{"compound": "NbF3", "space_group": "Ibam", "method": "r2SCAN", "formation energy [eV per atom]": -2.96}
{"compound": "Ag3CuTeS", "space_group": "I213", "method": "HSE06+D3", "bulk modulus in HSE06 [GPa]": 58, "shear modulus in HSE06 [GPa]": 13, "Young's modulus in HSE06 [GPa]": 36, "mean sound speed [km/s]": 1.46, "shear modulus of the softest plane and direction [GPa]": 8.6}
{"compound": "Cs3BiTe3", "space_group": "P213", "system": "(100) surface", "method": "r²SCAN+rVV10", "ionization potential [eV]": 3.98}
{"compound": "CrF3", "space_group": "R-3c", "method": "r²SCAN+U", "formation energy [eV per atom]": -3.04, "measured": "formation enthalpy -1159 kJ/mol (hexagonal, 298 K)"}
{"compound": "Li2MnSiO4", "space_group": "Pmn21", "method": "HSE06", "volume [Å³ per atom]": 10.5, "measured": "volume 10.52 Å³/atom (295 K, diffraction)"}
{"compound": "C2/c clinoferrosilite (FeSiO3)", "method": "r²SCAN+U", "volume [Å³ per atom]": 11.2, "measured": "FeSiO3 (Pbca): volume 10.94 Å³/atom (297 K, diffraction)"}
{"compound": "AsCl5", "space_group": "P4/nmm", "method": "HSE06", "calculated band gap [eV]": 2.52}
{"compound": "Ag2HfSiO5", "space_group": "P4/nmm", "method": "r2SCAN", "density [g/cm³]": 6.89, "energy above competing phases [meV/atom]": 125, "cohesive energy [eV/atom]": 5.67}
{"compound": "NdZr3Ta2", "space_group": "P21/m", "method": "r2SCAN", "density [g/cm³]": 9.17, "energy above competing phases [meV/atom]": 78, "states at Fermi level [per eV per atom]": 1.09}
{"compound": "Rh3Te8", "space_group": "R-3", "method": "r2SCAN", "volume [Å³ per atom]": 25.0}
{"compound": "CuZnCoFeS4", "space_group": "Pc", "method": "r²SCAN+rVV10", "net magnetic moment [μB per atom]": 0.25}
{"compound": "BiRhRuO6", "space_group": "P2/c", "method": "r²SCAN+rVV10", "volume [Å³ per atom]": 11.5}
{"compound": "Bi2Te2O7", "space_group": "C2/m", "method": "derived from r²SCAN and from the RPA on formation and cohesion (on r²SCAN's orbitals)", "excess of the RPA's formation energy over the functional's [eV per atom]": -0.02}
{"compound": "Ge2Te", "space_group": "P-3m1", "method": "r²SCAN+rVV10", "density [g/cm³]": 5.72, "energy above competing phases [meV/atom]": 15, "cohesive energy [eV/atom]": 3.57, "states at Fermi level [per eV per atom]": 0.09}
{"compound": "Mn2Au3Sb3", "space_group": "P1", "method": "r²SCAN+rVV10", "formation energy [eV per atom]": -0.16}
{"compound": "Cs7(CN)I6", "space_group": "R3", "method": "diffusion Monte Carlo on cohesion (with LDA's fixed nodes, against r²SCAN)", "correction by diffusion Monte Carlo to the cohesive energy [eV per atom]": 0.13}